First-principles data

crystal; space group; experiment; theory; result
alpha-Zn3P2; P42/nmc; volume = 18.59 Å³/atom (diffraction); r2SCAN meta-GGA; volume 18.3 Å³/atom
MoTe7S4O27F; No. 1; -; r2SCAN+rVV10; formation energy -1.33 eV/atom
Zn3RaSe4; No. 152; -; r2SCAN+rVV10; "density 5.86 g/cm³; energy above competing phases 45 meV/atom; cohesive energy 3.34 eV/atom"
MoMg3O6; No. 146; -; HSE06 hybrid DFT; net magnetic moment 0.00 μB/atom
Zn7HfPO4N5; Cc; -; r2SCAN meta-GGA; calculated band gap 1.62 eV
KCdZn2(BO3)2F; P-31c; -; r2SCAN meta-GGA; "density 4.21 g/cm³; energy above competing phases -15 meV/atom; cohesive energy 4.90 eV/atom"
Cs3TeF; No. 221; -; r2SCAN+rVV10; net magnetic moment 0.00 μB/atom
SnGa2Ir2; No. 194; -; r2SCAN meta-GGA; volume 17.9 Å³/atom